Computed values

DFT (PBEsol) run on B3C6PN2 in P1, O substituting for N (site 2 of 2), 1 in 8 finished: theoretical maximum bandgap in the neighbourhood of the Fermi energy = 0.664 eV, theoretical E_LUMO − E_HOMO = 0.173 eV
DFT (PBEsol) run on NiAl in C2/m, (100) surface, 16.0 Å film finished: WF = 4.5 eV [experiment: NiAl (Pm-3m): work function 4.8 eV (single crystal, (110) face)]
DFT (PBEsol) run on Ge3Si2Sn in P3m1, trigonal, (11-20) surface plane, H-terminated 4.1 Å slab finished: nucleus-to-nucleus film thickness excluding hydrogen atoms = 2.185 Å, minimum interatomic distance excluding H atoms = 2.387 Å
DFT (r2SCAN) run on Ga4N3P in P-43m, cubic, sulfur substituting for nitrogen, substitution level 1/12 (remark: doubtful) finished: substitutional energy = -0.4 eV